Computed values

With r²SCAN shifted to the HSE06 gap, we obtain for potassium lithium gallium fluoride (K₂LiGaF₆) (space group Fm3̄m) a refractive index at long wavelengths of 1.44, an electronic permittivity of 2.07, a refractive index at 589 nm of 1.45, a Abbe number of 120, an onset of direct absorption at 1 per μm of 9.40 eV and a computed onset above band gap of 0.37 eV.
With r2SCAN, we obtain for strontium palladium gallium germanide (Sr₂PdGa₄Ge₃) (space group P4̄m2) a states at the Fermi level per eV per atom of its element (Sr 4d) of 0.28, a states at the Fermi level per eV per atom of its element (Pd 4d) of 0.17, a states at the Fermi level per eV per atom of its element (Ga 4s) of 0.088, a states at the Fermi level per eV per atom of its element (Ga 4p) of 0.24, a states at the Fermi level per eV per atom of its element (Ge 4s) of 0.068 and a states at the Fermi level per eV per atom of its element (Ge 4p) of 0.14.
Calculations on the La-Rh-Sn compound La₃RhSn (space group Amm2) with r2SCAN yield a states at Fermi level with spin-orbit coupling of 0.53 per eV per atom.
Calculations on TlCd₂SbO₆ (space group R3) with HSE06 yield a computed band gap of 1.48 eV.
Calculations on C₂₂H₃₀N₁₂NiO₈ (space group P1̄) with r²SCAN+rVV10 shifted to the HSE06 gap yield a refractive index at 589 nm (at 33° from b) of 1.62, a refractive index at 589 nm (nearly perpendicular to the bc plane) of 1.74 and a refractive index at 589 nm (at 24° from c) of 1.83.
Calculations on sodium calcium yttrium chloride (NaCaYCl₆) (space group P3̄1c) with r²SCAN + SOC yield a r2SCAN gap with the coupling of 5.37 eV.
With r2SCAN, we obtain for Ni5Pt (space group P4/mmm) an elastic constant (C11) of 355 GPa, an elastic constant (C12) of 149 GPa, an elastic constant (C13) of 183 GPa, an elastic constant (C33) of 268 GPa, an elastic constant (C44) of 141 GPa and an elastic constant (C66) of 83.5 GPa.
Calculations on strontium yttrium niobium oxide (Sr₂YNbO₆) (space group Fm3̄m) with r2SCAN yield a volume of 14.5 Å³/atom. Measurements on Sr2YNbO6 (P21/c) find a volume of 14.05 Å³/atom (293 K, diffraction).
Calculations on VZn15 (space group P-6m2) with r2SCAN (remark: metallic, and in good metals electrons carry most of the heat) yield a bulk over shear modulus of 2.72, a longitudinal sound speed of 4.34 km/s, a transverse sound speed of 2.16 km/s, a mean sound speed of 2.42 km/s, a Debye temperature of 297 K and a minimum lattice thermal conductivity of 0.82 W/(m K).
Calculations on lithium strontium bismuth sulfide (LiSr₂BiS₄) (space group Imma) with r2SCAN yield an energy above hull of 54 meV/atom, a cohesive energy of 4.01 eV/atom, a density of 4.36 g/cm³ and a formation energy with spin-orbit coupling of -1.556 eV/atom.
Calculations on Rh2VGe (space group Cmcm) with r2SCAN yield an electrons per atom (filled shells, Ge 4p) of 2.8 and a band centre from the Fermi level (filled shells, Ge 4p) of -4.50 eV.
Calculations on Fe6RhIr (space group P4/mmm) with r2SCAN yield a states at the Fermi level per eV per atom of its element (Fe 3d) of 0.24, a states at the Fermi level per eV per atom of its element (Rh 4d) of 0.17 and a states at the Fermi level per eV per atom of its element (Ir 5d) of 0.23.
Calculations on Cd3BeS4 (space group I-42m) with HSE06 yield a computed band gap of 2.70 eV.
Calculations on Mn₄OF₆ (space group P6₃mc) with r²SCAN+U yield a largest spin moment within a sphere of 4.13 μB, a mean spin splitting in the top 1 eV of filled states of 0.006 eV, a mean spin splitting in the bottom 1 eV of empty states of 0.033 eV and a best other order less best altermagnet of 1.2 meV per magnetic atom.
With r2SCAN, we obtain for BaCa(SeO4)2 (space group R-3) a mean electron mass of 0.59 m_e.
Calculations on Hf₃Rh₂PdGaAl₂ (space group Amm2) with r2SCAN yield a permittivity at 633 nm (ε1) of 7.5 and a permittivity at 633 nm (ε2) of 25.